{"compound": "1T-PtSe₂", "space_group": "#164", "experiment": "volume 20.18 Å³/atom (diffraction)", "method": "r2SCAN+rVV10", "remark": "doubtful: it relaxed to a cell whose proportions differ from the given one's by over 8%", "atomic volume [A^3/atom]": 21.3}